First-principles data

With GGA-PBEsol, we obtain for SrZrO$_2$Se [P4mm, #99] a heat of formation of -2.84 eV atom⁻¹.

Calculations on BaPdLiIn [R3m, #160] with r²SCAN (remark: without LO-TO splitting) yield a top zone-centre optical mode of 375 cm-1.

With PET-MAD-S 1.6 (machine-learned potential), we obtain for TaNb$_3$V [Cm, #8] an average volume per atom of 17.3 Å^3/atom.

Calculations on Ge$_2$Si [P$\bar{3}$m1, #164] (-1.5% equibiaxial strain in (0001)) with r²SCAN yield an average volume per atom of 21.3 Å^3/atom.

With GGA-PBEsol, we obtain for K2NiF4-type C2S (uniaxially strained by +0.8% along [110]) a strain energy of 0.597 meV per atom and a uniaxial tensile stress (negative in compression) of 2.255 GPa.

Calculations on Hf$_3$SiC [Cmcm, #63] with MACE-MPA-0 (machine-learned potential) yield an average volume per atom of 16.3 Å^3/atom.

Calculations on W$_2$PtPd$_3$ [Pmm2, #25] with GGA-PBEsol yield a density of 16.62 g/cc, a ⟨d$_{NN}$⟩ of 2.705 angstrom, a cell parameter a of 2.749 angstrom, a lattice constant b of 3.918 angstrom, a c-axis length of 8.183 angstrom and a mean W-site bond distance (CN = 12) of 2.746 angstrom.

Calculations on Ag$_3$AuSe$_2$ [R32, #155] with GGA-PBEsol yield an effective mass of electrons of 0.34 m_e.

With GGA-PBEsol, we obtain for TaTiW3 [I4mm] a DOS within ~0.2 eV of E$_F$ of 0.882 states/eV per atom, a Hill shear modulus of 81.63 GPa, a Young's modulus (Voigt–Reuss–Hill average) of 220.2 GPa, an elastic stiffness coefficient c$_{11}$ of 379.8 GPa, an elastic stiffness coefficient c$_{12}$ of 166.9 GPa and an elastic stiffness coefficient c$_{13}$ of 184.2 GPa.

Calculations on GaAlO$_3$ [R3m, #160] (at a pressure of 2 GPa) with MS-PBEl yield a calculated direct band gap of 3.046 eV. Experiment gives GaAlO3 (alloy, R-3c) a band gap of 6.45 eV (film, XPS energy-loss onset).

With r²SCAN, we obtain for Sr2Ni2Ru2Si3Ge [C2] a heat of formation of -0.63 eV atom⁻¹.

Calculations on InSnTe$_3$ [P$\bar{3}$1m, #162] with optB88-vdW yield a DOS within ~0.4 eV of E$_F$ of 0.264 states/eV per atom.

With MACE-MPA-0 (machine-learned potential), we obtain for Nb2Ni4Al3Ge3 [I4/mmm] an average volume per atom of 13.7 Å^3/atom.

With r²SCAN, we obtain for Sr2PdH4 [I4/mmm] (on the lattice of Ca2PdH4) a ⟨d$_{NN}$⟩ of 2.018 angstrom and a mean Sr-site bond distance (CN = 4) of 2.294 angstrom.

Calculations on CsRbCa2Bi2 [P4mm] with BLYP yield an elastic stiffness coefficient c$_{13}$ of 9.07 GPa, an elastic stiffness coefficient c$_{33}$ of 19.84 GPa, an elastic stiffness coefficient c$_{44}$ of 5.20 GPa, a Poisson's ratio (Voigt–Reuss–Hill average) of 0.265, a polycrystalline P-wave velocity of 2.396 km/s and a transverse elastic wave velocity in the polycrystal of 1.355 km/s.

With HSE06, we obtain for ordered Sn$_{0.5}$Si$_{1.5}$GeN$_4$ [Pm, #6] a heat of formation of -0.48 eV atom⁻¹.

With PET-MAD-S 1.6 (machine-learned potential), we obtain for TaNbC2 [P-6] a compression modulus of 261 GPa.

With r²SCAN, we obtain for Be2SSe [P-4m2] (-0.8% uniaxial strain along [110]) an average volume per atom of 15.8 Å^3/atom.

Calculations on BaSr3O4 [Pm-3m] (-2% biaxial strain in the (001) plane) with SevenNet-0 (machine-learned potential) yield a lowest ω$_{opt}$(Γ) (< 0 if imaginary) of 52.98 cm-1.

Calculations on ordered Sc$_{0.5}$Ga$_{0.5}$N [Cm, #8] (uniaxially strained by +2% along [010]) with HSE06 (remark: without LO-TO splitting) yield a top zone-centre optical mode of 708 cm-1.

With LDA+SOC, we obtain for RuRh$_2$ [I4/mmm, #139] a DOS within ~0.2 eV of E$_F$ of 1.014 states/eV per atom and an average v$_F$ of 5.126 10⁵ m/s.

With SevenNet-0 (machine-learned potential), we obtain for Nb$_2$VMo [Fm$\bar{3}$m, #225] a compression modulus of 203 GPa.

Calculations on cubic perovskite BaNbO$_3$ [Pm$\bar{3}$m, #221] with HSE03+SOC yield a DOS within ~0.2 eV of E$_F$ of 0.213 states/eV per atom.

With r²SCAN, we obtain for Cs$_4$AuHCl$_2$ [P2/m, #10] (uniaxially strained by +0.5% along [010]) a strain energy of 0.034 meV per atom and a uniaxial tensile stress (negative in compression) of 0.050 GPa.